compound & space group & system & method & bulk modulus [GPa] & expt. \\
\hline
Ni$_{34}$Mn$_{3}$O$_{40}$ & I4/mmm, #139 & - & r2SCAN+U & 195 & - \\
Y$_{2}$InN & P6$_{3}$/mmc, #194 & - & r²SCAN & 90 & - \\
Zn$_{2}$Si$_{2}$As$_{3}$P & C2, #5 & - & r²SCAN & 81 & - \\
Hf2AlSi & Amm2 & - & r²SCAN & 139 & - \\
hafnium zirconate & P2$_{1}$, #4 & - & r²SCAN & 214 & - \\
Y4N3 & R-3m & - & r²SCAN & 114 & - \\
La$_{2}$ThB$_{2}$N$_{4}$ & Immm, #71 & - & r²SCAN & 159 & - \\
BaCu$_{3}$Ge$_{2}$ & C2/m, #12 & - & r²SCAN & 55 & - \\
V4InAlC2 & P-6m2 & - & r²SCAN & 174 & - \\
L12 YTl$_{3}$ & - & - & r²SCAN & 54 & - \\
Hf$_{3}$ZrN & Pm, #6 & - & r²SCAN & 137 & - \\
Y$_{2}$SiTe & I4$_{1}$/amd, #141 & - & r²SCAN & 64 & - \\
ZnGeTeO$_{6}$ & P312, #149 & - & r²SCAN & 154 & - \\
VS$_{2}$I$_{2}$ & P$\bar{1}$, #2 & - & r2SCAN+rVV10 & 20 & - \\
double perovskite La$_{2}$MgMnO$_{6}$ & - & - & r²SCAN & 159 & - \\
chromium diboride & R$\bar{3}$m, #166 & - & r²SCAN & 283 & CrB2 (P6/mmm): bulk modulus 230 GPa (powder, high-pressure X-ray diffraction) \\
Ac$_{2}$Hg$_{5}$ & Cmcm, #63 & - & r²SCAN & 53 & - \\
BaDyCuTe$_{3}$ & Cmcm, #63 & - & r2SCAN+rVV10 & 43 & - \\
O′3-type Na$_{3}$Co$_{2}$SbO$_{6}$ & - & - & r2SCAN+U & 113 & - \\
Ba$_{2}$Sc$_{2}$(B$_{2}$O$_{5}$)(BO$_{3}$)$_{2}$ & C2/c, #15 & - & r²SCAN & 101 & - \\
ScCrAsO6 & Cc & - & r2SCAN+U & 190 & - \\
FeIr8 & I4/mmm & - & r²SCAN & 343 & - \\
Li2MnV(PO4)2 & P21/m & - & r²SCAN & 96 & - \\
YHfN$_{2}$ & R$\bar{3}$m, #166 & - & r²SCAN & 223 & - \\
SrSiN$_{2}$ & P2$_{1}$/c, #14 & - & r²SCAN & 110 & - \\
Tc$_{12}$Fe$_{17}$ & I$\bar{4}$3m, #217 & - & r²SCAN & 201 & - \\
LiAcBi & P$\bar{6}$m2, #187 & - & GGA-PBEsol & 46 & - \\
monocalcium silicate & Pbca, #61 & - & r²SCAN & 82 & CaSiO3 (perovskite, Pm-3m): bulk modulus 232 GPa (298 K, isothermal) \\
CaBi & P6$_{3}$/mmc, #194 & - & r2SCAN+rVV10 & 38 & - \\
Li11TiAs5 & Cm & - & r²SCAN & 35 & - \\
N1 Pb1 Sc3 & Pm-3m & no spin & r2SCAN+rVV10 & 114 & - \\
Rb$_{2}$Al$_{2}$Sb$_{2}$O$_{7}$ & P$\bar{3}$m1, #164 & - & r2SCAN+rVV10 & 54 & - \\